Simulation summary

| Crystal | Space group | Method | Result | experimental value |
|---|---|---|---|---|
| monoclinic BaBiBS4 | C2/m | r²SCAN+rVV10 | volume 24.6 Å^3/atom | volume 24.76 Å³/atom (293 K, diffraction) |
| Ti4N3 | R-3m | r²SCAN+rVV10 | formation energy from the elements -1.82 eV atom⁻¹ | - |
| cubic intermetallic Fe3Pt | Fm-3m | r²SCAN | maximum on-site magnetic moment 3.15 Bohr magnetons; spontaneous magnetization 2.11 T; Fermi-level spin polarization magnitude 53 %; lowest energy among non-FM spin configurations, referenced to FM 191 meV per magnetic atom | Fe3Pt (Cu3Au type, Pm-3m): saturation moment per atom 2.24 μB (0 K, ordered state); Fe3Pt (ordered fcc, Pm-3m): ordered moment 2.7 μB (for Fe) |
| Co2MnGe | Fm-3m | r²SCAN | theoretical density 8.87 g/cm^3; energy relative to competing phases -44 meV/atom; E_coh 4.41 eV atom⁻¹; density of states at the Fermi level 0.31 per eV per atom | - |